Formula, Symmetry, System, Method, Remark, Result, experiment
ScTaSb2Cl2, #10, pressure: 4 GPa, PBE+D3(BJ), -, cell length a 6.309 Å; b-axis lattice constant 3.087 Å; lattice parameter c 6.552 Å; mass density 7.050 g cm⁻³; mean distance to the closest neighbouring atom 2.610 Å; smallest first-neighbour distance of chlorine 2.497 Å, -
SnGeTeSe, #1, -, DFT-PBE, -, cell length a 6.196 Å; b-axis lattice constant 6.212 Å; lattice parameter c 7.408 Å; mass density 5.593 g cm⁻³; mean distance to the closest neighbouring atom 2.750 Å, -
Mg2SnGeO6, #146, -, DFT-PBEsol, -, cell length a 5.131 Å; lattice parameter c 13.86 Å; mass density 5.294 g cm⁻³; mean distance to the closest neighbouring atom 1.957 Å; smallest first-neighbour distance of germanium 1.881 Å; maximum first-shell bond length around germanium 1.977 Å, -
Hf3Ni2Si3, #63, -, DFT-PBEsol, -, cell length a 3.811 Å; b-axis lattice constant 9.736 Å; lattice parameter c 12.81 Å; mass density 10.30 g cm⁻³; mean distance to the closest neighbouring atom 2.433 Å; smallest first-neighbour distance of nickel 2.257 Å, "a = 3.831, b = 9.862, c = 13.003 Å (diffraction, on the paper's own axes), density = 9.97 g/cm³ (orthorhombic, X-ray density, X-ray diffraction)"
Li6Fe2Zn5, #217, -, DFT-PBE, -, cell length a 9.126 Å, -
TiTaNbRu3, Pmm2, at 8 GPa, DFT-PBEsol, -, cell length a 3.022 Å; b-axis lattice constant 6.047 Å; lattice parameter c 9.584 Å; mass density 11.85 g cm⁻³; mean distance to the closest neighbouring atom 2.629 Å; smallest first-neighbour distance of niobium 2.624 Å, -
alpha-cristobalite germanium(IV) oxide, #92, biaxially strained by -1.6% in the (001) plane, DFT-PBE, -, cell length a 4.997 Å; lattice parameter c 7.374 Å; mass density 3.774 g cm⁻³; mean distance to the closest neighbouring atom 1.780 Å; smallest first-neighbour distance of germanium 1.780 Å; maximum first-shell bond length around germanium 1.784 Å, "unstrained GeO2 (α, tetragonal, P42/mnm): density = 6.239 g/cm³ (293 K); unstrained GeO2 (α-cristobalite type, P41212): a = 4.99, c = 7.06 Å"
In5Sc3N8, #35, -, DFT-PBEsol, -, cell length a 6.996 Å; b-axis lattice constant 7.000 Å; lattice parameter c 9.803 Å; mass density 5.680 g cm⁻³; mean distance to the closest neighbouring atom 2.121 Å; smallest first-neighbour distance of nitrogen 2.092 Å, -
Hf2Ti3N5, #166, uniaxially strained by +2% along [0001], DFT-PBEsol, -, cell length a 3.059 Å; lattice parameter c 37.98 Å; mass density 9.239 g cm⁻³; mean distance to the closest neighbouring atom 2.159 Å; smallest first-neighbour distance of titanium 2.126 Å; maximum first-shell bond length around titanium 2.167 Å, -
NaLaZr2O6, #121, biaxially strained by +2% in the (001) plane, DFT-PBE, -, cell length a 5.840 Å; lattice parameter c 8.274 Å; mass density 5.181 g cm⁻³; mean distance to the closest neighbouring atom 2.198 Å; smallest first-neighbour distance of sodium 2.697 Å; maximum first-shell bond length around sodium 2.920 Å, -
Pb3ZnS4, R-3m, -, DFT-PBEsol, -, cell length a 4.001 Å; lattice parameter c 39.76 Å; mass density 7.367 g cm⁻³; mean distance to the closest neighbouring atom 2.807 Å; smallest first-neighbour distance of lead 2.911 Å; maximum first-shell bond length around lead 2.938 Å, -
GaAl2BN4, #156, -, DFT-PBEsol, -, cell length a 3.014 Å; lattice parameter c 9.763 Å; mass density 4.119 g cm⁻³; mean distance to the closest neighbouring atom 1.772 Å; smallest first-neighbour distance of gallium 1.893 Å; maximum first-shell bond length around gallium 1.934 Å, -
SnZnO2, #129, -, rev-vdW-DF2, -, cell length a 3.942 Å; lattice parameter c 8.796 Å; mass density 5.250 g cm⁻³; mean distance to the closest neighbouring atom 2.141 Å, -
cubic ruthenium tetraoxide, -, -, r2SCAN+D3(BJ), -, cell length a 8.344 Å; mass density 3.774 g cm⁻³; mean distance to the closest neighbouring atom 1.688 Å; smallest first-neighbour distance of oxygen 1.688 Å; maximum first-shell bond length around oxygen 1.689 Å, RuO4 (brown): density = 3.29 g/cm³
V2Mn5SbO12, #12, -, PBE+U, -, cell length a 10.75 Å; b-axis lattice constant 7.597 Å; lattice parameter c 7.428 Å; lattice angle β of the conventional cell 133.7 °, -
Al3PAs2, #36, uniaxially strained by -1.5% along [010], DFT-PBEsol, -, cell length a 11.93 Å; b-axis lattice constant 6.747 Å; lattice parameter c 6.512 Å; mass density 3.317 g cm⁻³; mean distance to the closest neighbouring atom 2.388 Å; smallest first-neighbour distance of phosphorus 2.359 Å, -
Mg2FeNb2O8, #15, -, PBE+U, -, cell length a 19.31 Å; b-axis lattice constant 6.045 Å; lattice parameter c 5.201 Å; lattice angle β of the conventional cell 91.10 °, -
InAl2Sb3, #156, -, DFT-PBEsol, -, cell length a 4.443 Å; lattice parameter c 10.88 Å; mass density 4.766 g cm⁻³; mean distance to the closest neighbouring atom 2.691 Å, -
Li4TeO5, #2, biaxially strained by -3% in the (010) plane, DFT-PBEsol, -, cell length a 4.957 Å; b-axis lattice constant 5.255 Å; lattice parameter c 7.533 Å; mass density 4.421 g cm⁻³; mean distance to the closest neighbouring atom 1.945 Å; smallest first-neighbour distance of lithium 1.965 Å, "Li4TeO5 (P-1): a = 5.175, b = 7.749, c = 5.098 Å (diffraction, on the paper's own axes)"
Hf3Zr2C2N3, Cm, -3% biaxial strain in the (100) plane, DFT-PBE, -, cell length a 10.91 Å; b-axis lattice constant 3.160 Å; lattice parameter c 7.751 Å; mass density 11.11 g cm⁻³; mean distance to the closest neighbouring atom 2.244 Å; smallest first-neighbour distance of zirconium 2.245 Å, -
PtPdSi2, Pmn21, -3% biaxial strain in the (001) plane, DFT-PBE, -, cell length a 3.472 Å; b-axis lattice constant 5.451 Å; lattice parameter c 6.252 Å; mass density 10.04 g cm⁻³; mean distance to the closest neighbouring atom 2.428 Å; smallest first-neighbour distance of silicon 2.420 Å, -
MnFe2Co, #166, -, DFT-PBE, doubtful, cell length a 2.494 Å; lattice parameter c 24.45 Å; mass density 8.531 g cm⁻³; mean distance to the closest neighbouring atom 2.489 Å; smallest first-neighbour distance of cobalt 2.494 Å; maximum first-shell bond length around cobalt 2.503 Å, -
LaAsP2, #12, biaxially strained by +3% in the (010) plane, DFT-PBEsol, -, cell length a 9.354 Å; b-axis lattice constant 7.119 Å; lattice parameter c 5.546 Å; mass density 5.367 g cm⁻³; mean distance to the closest neighbouring atom 2.518 Å; smallest first-neighbour distance of phosphorus 2.312 Å, -
IrCu3, #65, pressure: 12 GPa, DFT-r2SCAN, -, cell length a 2.652 Å; b-axis lattice constant 4.325 Å; lattice parameter c 8.365 Å; mass density 13.25 g cm⁻³; mean distance to the closest neighbouring atom 2.429 Å; smallest first-neighbour distance of iridium 2.537 Å, -